[PET-MAD-S 1.6 (machine-learned potential)] GeTaSi2C3Sn (No. 8) (remark: without LO-TO splitting): highest Γ-point phonon frequency = 760 cm^-1
[HSE] rocksalt CdS (No. 225), +3% uniaxial strain along [001] (remark: without LO-TO splitting): highest Γ-point phonon frequency = 146 cm^-1; vs experiment: CdS (F-43m): highest zone-centre phonon = 246 cm⁻¹ (film, 4.1 nm, 100 K, in situ resonant Raman)
[rVV10] VMoS2Se2 (No. 156), at 2 GPa (remark: without LO-TO splitting): highest Γ-point phonon frequency = 409 cm^-1
[HSE] SnAg2Mg (No. 123) (remark: without LO-TO splitting): highest Γ-point phonon frequency = 218 cm^-1